Calculated properties

Crystal & Space group & System & Method & Remark & Result & measured \\
\hline
Nb2MoZn & #123 & - & r2SCAN meta-GGA & - & volume per atom 16.4 Å³ per atom & - \\
Ba2SrO3 & #71 & - & HSE06 hybrid DFT & - & theoretical lowest direct bandgap 3.541 eV & - \\
ScLaRu2Sn2 & #99 & - & mBEEF & - & electronic density of states near the Fermi level (within about 0.2 eV) 0.552 states/eV per atom & - \\
Sn2Se & #194 & - & r2SCAN meta-GGA & - & electronic density of states near the Fermi level (within about 0.2 eV) 0.420 states/eV per atom & - \\
Ta2WMoC4 & #38 & - & r2SCAN meta-GGA & - & volume per atom 10.9 Å³ per atom & - \\
Cs2Cu2SSe & #38 & - & r2SCAN meta-GGA & without LO-TO splitting & highest-frequency Γ mode without LO–TO splitting 402 cm^-1 & - \\
CaRuAl2 & #123 & lattice fixed to that of CaRuGa2 & SCAN & - & electronic density of states near the Fermi level (within about 0.2 eV) 0.341 states/eV per atom; avg. Fermi velocity v_F 4.821 10⁵ m/s & - \\
antifluorite dilithium telluride & - & ε_biax = -1.5% in the (001) plane & LC-ωPBE & - & theoretical lowest direct bandgap 8.705 eV; ΔE vs. the undeformed cell 2.173 meV atom⁻¹; direction-averaged in-plane stress σ_ip (positive for tension) -0.954 GPa & - \\
KNa4Br5 & #166 & - & r²SCAN+SOC & - & volume per atom 28.1 Å³ per atom & - \\
MoGeO2 & #166 & - & SevenNet-0 (machine-learned potential) & doubtful: it relaxed to a cell whose proportions differ from the given one's by over 8% & compression modulus 79 GPa & - \\
SrCo2Pb2 & #139 & - & HSE06 hybrid DFT & - & elastic stiffness c33 104.7 GPa; elastic stiffness c44 33.31 GPa; isotropic Poisson ratio (VRH) 0.272; longitudinal sound speed in the polycrystalline material 3.530 km s⁻¹; speed of sound (shear waves, polycrystal) 1.975 km s⁻¹; θ_D from elastic constants 232.8 K & - \\
Na2SiTeO6 & #146 & - & SevenNet-0 (machine-learned potential) & - & volume per atom 11.9 Å³ per atom & - \\
zinc blende manganese mononitride & - & - & HISS & - & volume per atom 9.7 Å³ per atom & - \\
B2 ruthenium monoaluminide & #221 & under uniaxial strain of -1.2% in the [001] direction & DFT (PBEsol) & - & e-ph resistivity at room temperature (I ∥ ab) 6.513 μΩ·cm; ρ_ph(300 K) along c 6.446 μΩ·cm; dimensionless electron–phonon coupling λ_el-ph 0.357; mean free path of electrons at room temperature 9.088 nm & unstrained RuAl (Pm-3m): resistivity 14.3 μΩ cm (polycrystal, 300 K, van der Pauw) \\
KSnFI2 & #11 & ε_biax = +3% in the (001) plane & HSE06+D3(BJ) & - & minimum optical phonon frequency ω_min at the Γ point (imaginary modes negative) 38.18 cm^-1 & - \\
LaIn2Al & #123 & - & HSE12s & - & elastic stiffness c33 102.5 GPa; elastic stiffness c44 36.74 GPa; isotropic Poisson ratio (VRH) 0.237; longitudinal sound speed in the polycrystalline material 4.057 km s⁻¹; speed of sound (shear waves, polycrystal) 2.381 km s⁻¹; θ_D from elastic constants 267.2 K & - \\
Zr3N2 & #166 & under uniaxial strain of -1.2% in the [1-100] direction & r²SCAN+SOC & - & electronic density of states near the Fermi level (within about 0.2 eV) 0.407 states/eV per atom & - \\
Se5S3 & P1 & - & PET-OMAD-S+D3(BJ) (machine-learned potential) & - & volume per atom 23.2 Å³ per atom & - \\
RhPI2 & #156 & - & MACE-MPA-0+D3(BJ) (machine-learned potential) & - & volume per atom 26.0 Å³ per atom & - \\
ScInGa2N4 & #8 & - & r2SCAN meta-GGA & - & heat of formation -0.55 eV atom⁻¹ & - \\
Cu3Au-type VIr3 & - & - & DFT (PBEsol) & without LO-TO splitting & highest-frequency Γ mode without LO–TO splitting 185 cm^-1 & - \\
Lu3AgO6 & P2/m & - & DD-PBE0+SOC & - & theoretical lowest direct bandgap 2.459 eV & - \\
Be3CdS4 & P-43m & - & r2SCAN meta-GGA & - & lattice thermal conductivity (κ_xx + κ_yy + κ_zz)/3 at room temperature 17.40 W/m-K; orientation-averaged phonon thermal conductivity at room temperature for isotopically pure material 17.92 W/m-K & - \\
Ti3Co & #71 & +1.5% [100]/[001] shear strain & CHGNet 0.3.0 (machine-learned potential) & - & ΔE vs. the undeformed cell 0.275 meV atom⁻¹; shear stress 0.423 GPa & - \\
Ba3SiSe2S2O & #8 & - & DFT (PBEsol) & - & compression modulus 38 GPa & - \\
Sr2ZnO2Br2 & #12 & ε_biax = +0.5% in the (100) plane & MACE-MPA-0 (machine-learned potential) & - & volume per atom 22.5 Å³ per atom & - \\
AgZn2AlO4 & I-42m & - & DFT (PBEsol) & - & heat of formation -1.63 eV atom⁻¹ & - \\
CdZn3Se4 & #215 & lattice fixed to that of MgZn3Se4 & r2SCAN meta-GGA & - & mean nearest-neighbour distance 2.466 Å; Cd-site bond length averaged over the 4 nearest neighbours 2.600 Å & - \\
BaSeSO6 & R3 & - & rVV10 & - & volume per atom 22.0 Å³ per atom & - \\
Y2Pt2Ni & #71 & - & PET-OMat-S (machine-learned potential) & without LO-TO splitting & highest-frequency Γ mode without LO–TO splitting 231 cm^-1 & - \\
barium platinate & #63 & lattice fixed to that of SrPtO3 & DD-RSH-CAM & - & theoretical lowest direct bandgap 3.211 eV & - \\
CsAgAlF6 & #5 & - & r2SCAN meta-GGA & - & Cs-site bond length averaged over the 6 nearest neighbours 2.987 Å & - \\